(112̄0) Cd₂SeTe surface [R3m], film 6.8 angstroms in thickness; DFT (PBE); ionization potential: 5.45 eV
(0 0 1) Fe surface [Fm3̄m], film 18.7 angstroms in thickness; WC (remark: doubtful); density of states within about 0.2 eV of the Fermi level: 1.851 states/eV per atom
gallium selenide GaSe [P6₃/mmc], (101̄0)-oriented surface, film 13.3 angstroms in thickness; DFT (PBE); work function: 4.82 eV [lab value: GaSe (P-6m2): work function = 5.2 eV (ultraviolet photoemission in ultrahigh vacuum)]
r-BN, nanosheet, N = 2 layers; DFT-LDA (remark: doubtful); ionization potential: 6.14 eV
indium gallium oxide InGa₃O₆ [R3]; DFT (PBEsol); density: 6.705 g/cm³; mean distance to the nearest neighbour: 1.954 Å; lattice constant a: 5.131 Å; lattice constant c: 13.69 Å; mean distance from In to its 6 nearest neighbours: 2.177 Å; mean distance from Ga to its 6 nearest neighbours: 2.014 Å
NaBiS2 [Fdd2]; DFT (PBEsol); lattice constant a: 7.943 Å; lattice constant b: 11.62 Å; lattice constant c: 7.945 Å; density: 5.363 g/cm³; mean distance to the nearest neighbour: 2.761 Å; shortest distance between two atoms: 2.746 Å
Na6SbBi [P-6m2], (11-20) surface, 10.9 Å film; MACE-MPA-0 (machine-learned potential); surface energy: 0.30 J/m2
Sn₄PbSeTe₄ [I4/mmm]; PET-OMat-S (machine-learned potential); bulk modulus: 40 GPa
HfTiNbN3 [Imm2]; MACE-MPA-0 (machine-learned potential) (remark: without LO-TO splitting); highest zone-center phonon: 525 cm-1
bct Sn [I4/mmm], (110) surface, 10.0 Å film; DFT-LDA (remark: doubtful); surface energy: 0.50 J/m2 [lab value: Sn (I41/amd): mean surface energy = 0.673 J/m² (at melting point, in vacuum, zero creep)]
Al3InSb4 [Pm-3m]; RPBE (remark: doubtful: it includes the strain energy of another functional's geometry); formation energy: 0.10 eV/atom
intermetallic TaFe [Pm3̄m]; EAM (force field); elastic Debye temperature: 259.3 K